{"compound": "tetragonal Sr2NiTaO6", "space_group": "I4/m, No. 87", "method": "r2SCAN+U", "mass per unit volume [g/cc]": 7.03, "decomposition energy (negative if stable) [meV per atom]": 27, "DOS at E_F [per eV per atom]": 0.08}
{"compound": "monoclinic Ag3HgCl6", "space_group": "P2_1/c, No. 14", "method": "r2SCAN+rVV10", "formation energy per atom [eV per atom]": -0.67}
{"compound": "tetragonal CaEu4Br4F6", "space_group": "I4/mmm, No. 139", "system": "gap: HSE06, wavelength: 589, thickness: 500", "method": "r²SCAN", "computed E_P at the smallest direct gap [eV]": 0.14}
{"compound": "hexagonal TlYO2", "space_group": "P6_3/mmc, No. 194", "method": "GGA-PBE", "net spin moment [μB/atom]": 0.00}
{"compound": "tetragonal WMo2O6", "space_group": "P4_2nm, No. 102", "method": "r2SCAN+U", "largest local moment [μB]": 1.62, "saturation magnetic polarisation J_s [T]": 0.67, "magnitude of the spin polarisation P at the Fermi energy [%]": 100, "energy of the lowest non-ferromagnetic order relative to the ferromagnetic state [meV per magnetic atom]": 14.2}
{"compound": "10H-carborundum", "space_group": "P3m1, No. 156", "experimental value": "volume = 10.34 Å³/atom (diffraction)", "method": "r²SCAN", "cell volume per atom [Å3/atom]": 10.3}
{"compound": "orthorhombic Ba2CdO3", "space_group": "Cmcm, No. 63", "method": "DD-r2SCANH with spin-orbit coupling", "difference between the lowest direct and fundamental band gaps (E_dir − E_g) in DD-r2SCANH [eV]": 0.02}
{"compound": "K2NaVO4", "space_group": "P21/m", "method": "r²SCAN", "formation energy per atom [eV per atom]": -2.38}
{"compound": "Ag3VO4", "space_group": "I-42m", "method": "HSE06", "computed smallest direct gap [eV]": 2.35}
{"compound": "monoclinic TiSi2O6", "space_group": "C2, No. 5", "method": "HSE06", "computed energy gap [eV]": 6.13}
{"compound": "orthorhombic K2Zn3Te4", "space_group": "C222, No. 21", "method": "HSEsol", "computed energy gap [eV]": 2.17}
{"compound": "rhombohedral CsCuF6", "space_group": "R-3, No. 148", "method": "r²SCAN", "formation energy per atom [eV per atom]": -1.65}
{"compound": "NaHg", "space_group": "Cmcm", "method": "GGA-PBE", "mass per unit volume [g/cc]": 6.97, "decomposition energy (negative if stable) [meV per atom]": -24, "cohesive energy per atom [eV per atom]": 0.89, "DOS at E_F [per eV per atom]": 0.38}
{"compound": "cubic YPaPt2", "space_group": "Fm-3m, No. 225", "method": "r²SCAN", "mass per unit volume [g/cc]": 13.66, "decomposition energy (negative if stable) [meV per atom]": 257, "cohesive energy per atom [eV per atom]": 6.42, "DOS at E_F [per eV per atom]": 1.18}
{"compound": "Hf2O3Se", "space_group": "P21", "method": "r2SCAN+rVV10", "computed energy gap [eV]": 3.18}
{"compound": "wurtzite-derived cadmium germanium nitride", "method": "r²SCAN", "formation energy per atom [eV per atom]": -0.10}